Bi4S4I3Cl (P3m1) by rVV10 => B0 24 GPa
CdPbP2 (I-42d) by PET-OMAD-S (machine-learned potential) => B0 55 GPa
Ta5NbS6 (P-31m) by PBEsol => B0 215 GPa
HgAlSI (P3m1) by PBEsol (remark: doubtful: it relaxed to a cell whose proportions differ from the given one's by over 8%) => B0 19 GPa
IrCo3GeSi3 (R3) by PBEsol => B0 234 GPa
Au3AgZn4 (R-3m) by PBEsol => B0 135 GPa
Pb2CGe (P6_3mc) by PET-MAD-S 1.6 (machine-learned potential) => B0 55 GPa
AgAl7 (Cmmm) by PET-MAD-S 1.6 (machine-learned potential) => B0 91 GPa
CaIrAl4Si2 (P4/mmm) by PBEsol => B0 100 GPa
K2ZrTaO6 (Fm-3m) by SevenNet-l3i5 (machine-learned potential) => B0 158 GPa
Ba2Zn2SiIn (P-6m2) by HSE06 => B0 37 GPa
MgZrIrAl (F-43m) by PET-OMAD-S (machine-learned potential) => B0 139 GPa
Zr8Co3Ni (P422) by PBEsol => B0 128 GPa
Sr2Ni3 (Immm) by PBEsol => B0 60 GPa
TlHSe (Pm) by rev-vdW-DF2 => B0 18 GPa
Al4N3P (P-43m) by PET-OMAD-S (machine-learned potential) => B0 158 GPa
InAlB2Sb3P (Pmm2) by PET-MAD-S 1.6 (machine-learned potential) => B0 71 GPa
NbTa2Mo3 (Amm2) by PET-OMAD-S (machine-learned potential) => B0 211 GPa
SrCaHf2O6 (Imm2) by MACE-MPA-0 (machine-learned potential) => B0 160 GPa
Be2HgZn3Te6 (P3m1) by MACE-MPA-0 (machine-learned potential) => B0 51 GPa
magnesium germanium nitride (I-42d) by PBEsol => B0 156 GPa
CaLaZnSbO6 (Cm) by r2SCAN => B0 151 GPa
BaSrZr2O6 (R3) by PBEsol => B0 115 GPa
La2Sc2Ge2N (I4/mmm) by PBEsol => B0 85 GPa
ZrNbCGa (P-3m1) by PET-MAD-S 1.6 (machine-learned potential) => B0 153 GPa
WMoVC3 (P-6) by PET-OMat-S (machine-learned potential) => B0 342 GPa
In2AlGa2P4As (Cm) by PET-OMat-S+D3(BJ) (machine-learned potential) => B0 72 GPa
Nb2WSi6 (C222) by PBEsol => B0 202 GPa
RbIBr (C2/m) by MACE-MPA-0 (machine-learned potential) => B0 8 GPa
In2Al3GaP6 (P1) by PBEsol => B0 80 GPa
Sn2OFBr (Cmme) by PBEsol => B0 43 GPa
half-Heusler TiNiSn (F-43m) by PET-OMAD-S (machine-learned potential) => B0 125 GPa [experiment: bulk modulus = 124.9 GPa]